* AgRhO₂ (P6₃/mmc, No. 194): r²SCAN (remark: doubtful: two programs disagree under PBEsol) lattice constant c 12.45 Å
* chalcopyrite-type ZnSnSb₂, under biaxial strain of +3.6% in the (001) plane: optPBE-vdW energy relative to the unstrained cell 13.92 meV/atom, mean in-plane stress, positive in tension 1.845 GPa
* Zr2C (R-3m): r²SCAN density of states within about 0.2 eV of the Fermi level 0.557 states/eV per atom, mean Fermi velocity 3.910 10⁵ m/s, Drude plasma energy (mean over directions) 3.923 eV, Drude plasma energy (in the basal plane) 4.319 eV, Drude plasma energy (along c) 2.975 eV, resistivity times mean free path, ρλ (mean over directions) 14.95 10⁻¹⁶ Ω m²
* SrCaNI (P-3m1), -0.5% biaxial strain in the (0001) plane: r²SCAN+SOC volume 24.6 Å³/atom
* HfNbPd₄ (Pmmm, No. 47): GGA-PBEsol (remark: without LO-TO splitting) highest zone-center phonon frequency 207 cm-1
* Sr3OS2 (P-3m1): LDA lowest optical phonon at the zone centre (negative if imaginary) 87.04 cm⁻¹, mean electronic relative permittivity 4.876, long-wavelength refractive index (mean over directions) 2.208, birefringence (extraordinary less ordinary index) -0.005
* InNiF₆ (R3̄, No. 148), [0001] axis strained uniaxially by -1.5%: GGA-PBEsol net magnetic moment 0.12 μB/atom
* SrNb₂O₆ (C2/m, No. 12): SOGGA formation energy -2.89 eV/atom
* ordered In₀.₂₅Ga₀.₇₅BiS (P1, No. 1): HSE06+D3(BJ) volume 25.8 Å³/atom
* CaHN (Ama2): PBEsol+D3(BJ) theoretical band gap 1.99 eV
* Zn₃SSe₂ (P3m1, No. 156): PBEsol on HSE06 bands+SOC electron mobility at 300 K (mean over directions) 579.2 cm²/(V s), electron mobility at 300 K (in the basal plane) 579.1 cm²/(V s), electron mobility at 300 K (along c) 579.6 cm²/(V s), hole mobility at 300 K (mean over directions) 75.91 cm²/(V s), hole mobility at 300 K (in the basal plane) 101.9 cm²/(V s), hole mobility at 300 K (along c) 23.94 cm²/(V s)
* ordered Ga₀.₈In₀.₂As (I4̄m2, No. 119): GGA-PBEsol formation energy -0.28 eV/atom
* SrPtSi3 (Fmm2): SG4 volume 18.1 Å³/atom
* GaS (R3̄m, No. 166): r²SCAN+D3(BJ) energy relative to the R3m structure 5.25 meV/atom
* CdS (P63mc), at 10 GPa: PET-OMAD-S (machine-learned potential) volume 21.9 Å³/atom; vs expt.: CdS (F-43m) at ambient pressure: volume = 24.81 Å³/atom (diffraction)
* NbCo₂Si₂ (I4/mmm, No. 139): AM05 density of states within about 0.4 eV of the Fermi level 0.608 states/eV per atom